First-principles data

ZnCd3Se4 [#121] by HSE06 hybrid DFT => calculated band gap 1.52 eV
GaAlO3 [Cm], +1.5% biaxial strain in the (001) plane, other dimensions held by PBE0@PBE => calculated band gap 5.49 eV [observed: GaAlO3 (alloy, R-3c): band gap 6.45 eV (film, XPS energy-loss onset)]